Calculated properties

## Li$_{4}$AuTa$_{7}$O$_{22}$ (space group R-3)
r2SCANh results
calculated electronic band gap: 3.05 eV

## KNaGa$_{2}$Ti$_{4}$O$_{12}$ (space group P2$_{1}$/m)
hybrid DFT (HSE06) results
calculated electronic band gap: 4.83 eV

## Li$_{3}$TlTiSe$_{4}$ (space group Pnma)
hybrid DFT (HSE06) results
calculated electronic band gap: 2.69 eV

## BiSbO2S (space group P21/m)
G0W0 with spin-orbit coupling results
calculated electronic band gap: 1.98 eV

## Mg$_{7}$Cd$_{3}$Zn$_{2}$As$_{8}$ (space group Pmm2)
G0W0 with spin-orbit coupling results
calculated electronic band gap: 1.22 eV

## YMnTiO$_{4}$F (space group Pnma)
hybrid DFT (HSE06) results
calculated electronic band gap: 3.96 eV

## SrAl$_{2}$O$_{4}$ (space group Pnma)
hybrid DFT (HSE06) results
calculated electronic band gap: 6.25 eV
experiment: SrAl2O4 (P21): optical gap = 6.5 eV (onset of fundamental absorption in VUV spectra)

## CaHfO$_{3}$ (space group R-3)
DFT (r2SCAN) results
calculated electronic band gap: 5.69 eV

## Bi2GeWO8 (space group P-1)
hybrid DFT (HSE06) results
calculated electronic band gap: 3.44 eV

## Y$_{2}$Si$_{2}$O$_{7}$ (space group Fd-3m)
TASK results
calculated electronic band gap: 6.53 eV

## PbHg10TcSe4S8 (space group P1)
hybrid DFT (HSE06) results
calculated electronic band gap: 0.48 eV

## Rh$_{7}$In$_{3}$ (space group C2/m)
DFT (r2SCAN) results
calculated electronic band gap: 0.00 eV

## Ca$_{3}$SnSe$_{4}$ (space group Pm-3m)
r2SCAN+rVV10 results
calculated electronic band gap: 0.21 eV

## GaS (space group R-3m)
hybrid DFT (HSE06) results
calculated electronic band gap: 2.67 eV
experiment: GaS (3-layer polytype, R-3m): band gap = 2.55 eV (film, room-temperature photoluminescence)

## LiFe5O8 (space group P4332)
r2SCAN+U results
calculated electronic band gap: 2.13 eV
experiment: Li0.5Fe2.5O4 (alloy, spinel): optical gap = 2.4 eV (absorption edge, (111) epitaxial film on Al2O3 (0001))

## Ba$_{3}$TiS$_{5}$ (space group I4/mcm)
DFT (r2SCAN) results
calculated electronic band gap: 1.72 eV